{"compound": "tetragonal AgCuCl2", "space_group": "P4/mmm", "method": "DFT-PBE", "remark": "doubtful: the gap is so narrow that the bands may be crossed or inverted", "calculated smallest valence-to-conduction band gap at the same k-point [eV]": 0.927}
{"compound": "trigonal PbSiCSn", "space_group": "P3m1", "system": "P = 2 GPa", "method": "rev-vdW-DF2", "remark": "doubtful", "mean density of states in a window of roughly ±0.2 eV centred on EF [states/eV per atom]": 0.313}
{"compound": "rhombohedral ordered CoGe0.625Si0.375", "space_group": "R3", "method": "DFT-PBEsol", "mean density of states in a window of roughly ±0.4 eV centred on EF [states/eV per atom]": 0.468}
{"compound": "trigonal ordered Ga0.75Al0.25N", "space_group": "P3m1", "system": "-1.6% uniaxial strain parallel to [0001]", "experiment": "Ga0.75Al0.25N (alloy): optical gap = 4.2 eV (film, nanostructure, 10 K, approximate absorption edge, waveguide layer in GaN quantum dot heterostructure, photoluminescence excitation)", "method": "DFT-PBEsol", "calculated band gap [eV]": 2.42}
{"compound": "In4Ga3AlN8", "space_group": "P3m1", "method": "GFN1-xTB (tight binding)", "remark": "without LO-TO splitting", "maximum zone-center phonon frequency (no LO-TO splitting) [cm-1]": 493}
{"compound": "tetragonal GdAgOSe", "space_group": "I41md", "method": "DFT-PBEsol", "formation enthalpy [eV atom⁻¹]": -1.50}
{"compound": "8H-ZnS", "space_group": "P63mc", "experiment": "ZnS (phase not stated): electron mass = 0.28 m_e (at Γ)", "method": "DFT (LDA)", "average electron effective mass [m₀]": 0.17}
{"compound": "hexagonal B4N3P", "space_group": "P-6m2", "method": "PBE0", "calculated band gap [eV]": 0.98}
{"compound": "rhombohedral ordered Sc0.5Al0.5N", "space_group": "R-3m", "method": "DFT-PBE", "remark": "doubtful: it includes the strain energy of another functional's geometry", "energy relative to the ordered P4/mmm structure [meV atom⁻¹]": -96.01}
{"compound": "C49 ZrSi2", "system": "-1% isotropic strain within the (001) plane", "experiment": "ZrSi2 (Cmcm): a = 3.72, b = 14.76, c = 3.67 Å (diffraction, on the paper's own axes); unstrained ZrSi2 (orthorhombic, Cmcm): density = 4.87 g/cm³", "method": "DFT-PBEsol", "length of lattice vector a [Å]": 3.636, "cell parameter along the b axis [Å]": 14.42, "cell parameter along the c axis [Å]": 3.680, "crystal density [g/cm3]": 5.073, "mean nearest-neighbor separation [Å]": 2.562, "d_min(Si–first shell) [Å]": 2.414}
{"compound": "Ta3VO10", "space_group": "Pm", "system": "+1.6% biaxial strain in the (001) plane", "method": "DFT (r2SCAN)", "length of lattice vector a [Å]": 3.958, "cell parameter along the b axis [Å]": 3.851, "cell parameter along the c axis [Å]": 12.54, "crystal density [g/cm3]": 6.546, "mean nearest-neighbor separation [Å]": 1.842, "d_min(V–first shell) [Å]": 1.600}
{"compound": "rhombohedral KLuS2", "space_group": "R-3m", "system": "P = 2 GPa", "experiment": "KLuS2 (R-3m) at ambient pressure: volume = 24.61 Å³/atom (301 K, diffraction)", "method": "DFT (r2SCAN)", "average volume per atom [Å³/atom]": 23.9}
{"compound": "CsCl-type CsBr", "space_group": "Pm-3m", "system": "constrained to the CsAu lattice", "experiment": "unstrained CsBr (CsCl type, Pm-3m): band gap = 7.3 eV (mostly low-temperature values)", "method": "HSE06@PBE", "calculated band gap [eV]": 5.65}
{"compound": "orthorhombic ScNbGe2", "space_group": "Amm2", "method": "PET-OMat-S (machine-learned potential)", "bulk elastic modulus [GPa]": 109}
{"compound": "hexagonal Ti3Ge2Si", "space_group": "P63/mmc", "method": "DFT-PBE", "crystal density [g/cm3]": 5.061, "mean nearest-neighbor separation [Å]": 2.582, "length of lattice vector a [Å]": 3.566, "cell parameter along the c axis [Å]": 18.89, "mean Ge-site bond distance (CN = 6) [Å]": 2.581}
{"compound": "rhombohedral InGaAl2Se6", "space_group": "R3", "system": "uniaxial [11-20] strain of +2%, laterally clamped", "method": "HSE06@PBE", "remark": "doubtful: the step to a band edge, which was taken from another method's bands, may not hold here", "calculated band gap [eV]": 0.79}